crystal & symmetry & functional & result & measured \\
\hline
PbZr3Si4O16 & P-4m2 & r2SCAN+rVV10 & V/N 11.0 Å3/atom & - \\
half-Heusler IrNbGe & #216 & r2SCAN & V/N 17.9 Å3/atom & IrNbGe (Pnma): volume = 15.52 Å³/atom (diffraction) \\
B-doped 4H-SiC (N_B = 10^18.55 cm⁻³, T_growth = 2000 °C, anion share = 1) & - & VASP (PBEsol) & log10 of the hole concentration in cm⁻³ 17.85; log₁₀(compensating charge density/cm⁻³) 14.52; dopant chemical potential relative to saturation -0.790 eV & - \\
orthorhombic ZrNiSi (zirconium nickel silicide) & #62 & r2SCAN & net magnetization 0.00 Bohr magnetons per atom & - \\